DFT (PBEsol) run on S2W, two-dimensional crystal finished: ionisation energy = 5.74 eV
PET-MAD-S 1.6 (machine-learned potential) run on tetragonal NNb in I41md, No. 109 finished: mean atomic volume = 10.9 Å3/atom; vs lab value: NNb (Fm-3m): volume = 10.50 Å³/atom (diffraction)
PET-OMat-S (machine-learned potential) run on monoclinic Ge3Hf3N8 in Pm, No. 6 finished: min. optical phonon freq. at Γ (imag. as negative) = -50.50 cm⁻¹
RPBE run on 4H-SiC in P63mc, at 4 GPa finished: mean atomic volume = 10.5 Å3/atom; vs lab value: SiC (R3m) at ambient pressure: volume = 10.33 Å³/atom (diffraction)
MACE-MPA-0 (machine-learned potential) run on W2MoCrN4 in P-3m1 finished: E_f = -0.35 eV per atom
PET-OMAD-S (machine-learned potential) run on rhombohedral Hf2N3Zr2 in R3m, No. 160, ε_biax = -2.25% in the (10-10) plane, all other strains zero finished: elastic strain energy = 20.50 meV per atom, mean in-plane stress σ∥ (positive = tensile) = -11.73 GPa
HSE06@PBE run on tetragonal Cl4MgZn in P-4m2, No. 115, ε_[110] = -1%, uniaxial finished: calculated Eg (direct) = 5.638 eV
PET-MAD-S 1.6 (machine-learned potential) run on Be5Sc in P6/mmm, -1.5% biaxial strain in the (0001) plane finished: elastic strain energy = 3.905 meV per atom, mean in-plane stress σ∥ (positive = tensile) = -4.137 GPa